First-principles data

Crystal  Symmetry  System  Method  Remark  Result  measured
tetragonal VB  I4_1/amd, #141  at 10 gigapascals  r2SCAN meta-GGA  -  a-axis lattice constant 2.958 Å; cell parameter along the c axis 15.90 Å; theoretical density 5.896 g/cm^3; average nearest-neighbour interatomic distance 1.992 Å  VB (Cmcm) at ambient pressure: density 5.6 g/cm³
LiNbO3-type ZnGeO3  -  under biaxial strain of -1.6% in the (11-20) plane  r2SCAN meta-GGA  -  a-axis lattice constant 4.981 Å; cell parameter along the c axis 12.86 Å; theoretical density 6.619 g/cm^3; average nearest-neighbour interatomic distance 1.883 Å; min. O–1NN distance 1.858 Å; longest O–X distance (X = first-shell neighbor) 1.978 Å  -
InAl3Sb3As  P3m1  +1% biaxial strain in the (11-20) plane  r2SCAN meta-GGA  -  a-axis lattice constant 4.360 Å; cell parameter along the c axis 14.47 Å; theoretical density 4.470 g/cm^3; average nearest-neighbour interatomic distance 2.631 Å; min. Sb–1NN distance 2.668 Å; longest Sb–X distance (X = first-shell neighbor) 2.842 Å  -
FePtPdNi  Pmm2  -1.2% biaxial strain in the (100) plane  DFT (PBEsol)  -  a-axis lattice constant 3.821 Å; b-axis lattice constant 3.729 Å; cell parameter along the c axis 10.90 Å; theoretical density 13.35 g/cm^3; average nearest-neighbour interatomic distance 2.571 Å; min. Ni–1NN distance 2.517 Å  -
tetragonal Pb6CdS7  I4/mmm, #139  under biaxial strain of -1% in the (001) plane  r2SCAN meta-GGA  -  a-axis lattice constant 4.159 Å; cell parameter along the c axis 41.40 Å; theoretical density 7.327 g/cm^3; average nearest-neighbour interatomic distance 2.796 Å; min. Cd–1NN distance 2.626 Å; longest Cd–X distance (X = first-shell neighbor) 2.941 Å  -
Y5Mo2O12  C2/m  -  r2SCAN meta-GGA  -  a-axis lattice constant 12.26 Å; b-axis lattice constant 5.716 Å; cell parameter along the c axis 7.517 Å; theoretical density 5.492 g/cm^3; average nearest-neighbour interatomic distance 2.110 Å; angle between the a and c axes of the conventional cell 108.1 deg  a = 12.238, b = 5.718, c = 7.484 Å (single crystal, single-crystal X-ray diffraction, on the paper's own axes)
In5As2P2Sb  P1  P1 order with 67% unlike pairs  HSE06 hybrid DFT  -  a-axis lattice constant 6.109 Å; b-axis lattice constant 7.470 Å; cell parameter along the c axis 7.475 Å; theoretical density 5.303 g/cm^3; average nearest-neighbour interatomic distance 2.603 Å  -
orthorhombic NaGe6  Cmcm, #63  -  r2SCAN meta-GGA  -  a-axis lattice constant 4.065 Å; b-axis lattice constant 11.78 Å; cell parameter along the c axis 13.02 Å; theoretical density 4.888 g/cm^3; average nearest-neighbour interatomic distance 2.601 Å  -
hexagonal UNi2Al3  P6/mmm, #191  -  DFT (PBEsol)  not the ground state  a-axis lattice constant 5.126 Å; cell parameter along the c axis 3.992 Å; theoretical density 7.978 g/cm^3; average nearest-neighbour interatomic distance 2.564 Å  a = 5.207, c = 4.017 Å
tetragonal FePt2Ni  P4/mmm, #123  under biaxial strain of +1.5% in the (001) plane  r2SCAN meta-GGA  -  a-axis lattice constant 3.912 Å; cell parameter along the c axis 3.577 Å; theoretical density 15.31 g/cm^3; average nearest-neighbour interatomic distance 2.651 Å; min. Ni–1NN distance 2.651 Å; longest Ni–X distance (X = first-shell neighbor) 2.766 Å  unstrained FePt2Ni (ferronickelplatinum, P4/mmm): a = 3.871, c = 3.635 Å, density 15.39 g/cm³ (calculated from X-ray cell)
NbW3SSe7  P3m1  at 1.5 GPa  r2SCAN+D3(BJ)  -  a-axis lattice constant 3.303 Å; cell parameter along the c axis 25.30 Å; theoretical density 8.540 g/cm^3; average nearest-neighbour interatomic distance 2.520 Å; min. Nb–1NN distance 2.561 Å; longest Nb–X distance (X = first-shell neighbor) 2.562 Å  -
orthorhombic Mg4Sn3  Immm, #71  at 1 gigapascals  r2SCAN meta-GGA  doubtful: the k-mesh, or the interpolation on it, may be too coarse  a-axis lattice constant 3.250 Å; b-axis lattice constant 4.308 Å; cell parameter along the c axis 22.82 Å; min. Mg–1NN distance 3.062 Å; longest Mg–X distance (X = first-shell neighbor) 3.315 Å  -
orthorhombic Ca2RuO4  Cmce, #64  at 12 gigapascals  r2SCAN meta-GGA  -  a-axis lattice constant 12.34 Å; b-axis lattice constant 5.150 Å; cell parameter along the c axis 5.152 Å; theoretical density 4.976 g/cm^3; average nearest-neighbour interatomic distance 2.030 Å; min. O–1NN distance 1.896 Å  -
BaCaAg2As2  P-3m1  -0.75% uniaxial strain along [11-20]  HSE06 hybrid DFT  -  a-axis lattice constant 4.559 Å; cell parameter along the c axis 8.347 Å; theoretical density 6.033 g/cm^3; average nearest-neighbour interatomic distance 2.853 Å; min. As–1NN distance 2.628 Å; longest As–X distance (X = first-shell neighbor) 2.636 Å  -
tetragonal Ti2Fe2Rh2GaAl  P-4m2, #115  -  DFT (PBEsol)  -  a-axis lattice constant 4.170 Å; cell parameter along the c axis 5.899 Å; theoretical density 8.255 g/cm^3; average nearest-neighbour interatomic distance 2.550 Å  -
tetragonal Ce2Pt4ZnSn3  P-4m2, #115  under biaxial strain of -2.25% in the (110) plane  DFT (PBEsol)  -  a-axis lattice constant 4.469 Å; cell parameter along the c axis 10.50 Å; theoretical density 11.76 g/cm^3; average nearest-neighbour interatomic distance 2.724 Å; min. Sn–1NN distance 2.545 Å; longest Sn–X distance (X = first-shell neighbor) 2.633 Å  -
chalcopyrite MgSiN2  I-42d, #122  under biaxial strain of -1.2% in the (001) plane  DFT (PBEsol)  -  a-axis lattice constant 4.553 Å; cell parameter along the c axis 8.145 Å; theoretical density 3.163 g/cm^3; average nearest-neighbour interatomic distance 1.835 Å; min. Si–1NN distance 1.753 Å; longest Si–X distance (X = first-shell neighbor) 1.753 Å  unstrained MgSiN2 (Pna21): density 3140 kg/m³ (ceramic, 300 K)
monoclinic Sr2LaInTe4  P2/m, #10  -  r2SCAN meta-GGA  -  a-axis lattice constant 8.018 Å; b-axis lattice constant 4.725 Å; cell parameter along the c axis 8.312 Å; theoretical density 5.234 g/cm^3; average nearest-neighbour interatomic distance 3.289 Å; angle between the a and c axes of the conventional cell 108.8 deg  -
trigonal Ge2As2Te5  P-3m1, #164  -  r2SCAN+rVV10  -  a-axis lattice constant 4.115 Å; cell parameter along the c axis 16.88 Å; theoretical density 6.261 g/cm^3; average nearest-neighbour interatomic distance 2.888 Å; min. As–1NN distance 2.830 Å; longest As–X distance (X = first-shell neighbor) 3.016 Å  a = 4.084, c = 17.01 Å (trigonal), density 6.3 g/cm³ (trigonal, X-ray density)
monoclinic Ag2CdSiSeTe3  Cm, #8  50% unlike-species pairs, P1 ordering  HSE06 hybrid DFT  -  a-axis lattice constant 8.817 Å; b-axis lattice constant 8.689 Å; cell parameter along the c axis 7.686 Å; theoretical density 5.633 g/cm^3; average nearest-neighbour interatomic distance 2.532 Å  -
ZrNbPd12Sb2  I4/mmm  -  r2SCAN meta-GGA  -  a-axis lattice constant 8.028 Å; cell parameter along the c axis 7.923 Å; theoretical density 11.09 g/cm^3; average nearest-neighbour interatomic distance 2.784 Å; min. Zr–1NN distance 2.800 Å; longest Zr–X distance (X = first-shell neighbor) 2.850 Å  -
monoclinic Ba3Cu4Sb4  C2/m, #12  -  r2SCAN meta-GGA  -  a-axis lattice constant 26.89 Å; b-axis lattice constant 4.610 Å; cell parameter along the c axis 4.835 Å; theoretical density 6.493 g/cm^3; average nearest-neighbour interatomic distance 2.834 Å; angle between the a and c axes of the conventional cell 100.3 deg  -
orthorhombic LiTaS3  Pnma, #62  -  r2SCAN meta-GGA  -  a-axis lattice constant 6.076 Å; b-axis lattice constant 10.87 Å; cell parameter along the c axis 5.742 Å; theoretical density 4.976 g/cm^3; average nearest-neighbour interatomic distance 2.352 Å; min. Li–1NN distance 2.425 Å  -
hexagonal VSe  P6_3/mmc, #194  +1.6% strain applied along the [1-100] axis  r2SCAN meta-GGA  not the ground state  a-axis lattice constant 3.830 Å; cell parameter along the c axis 6.174 Å; theoretical density 5.560 g/cm^3; average nearest-neighbour interatomic distance 2.682 Å; min. Se–1NN distance 2.682 Å; longest Se–X distance (X = first-shell neighbor) 2.698 Å  unstrained VSe (P63/mmc): a = 3.58, c = 5.977 Å (diffraction)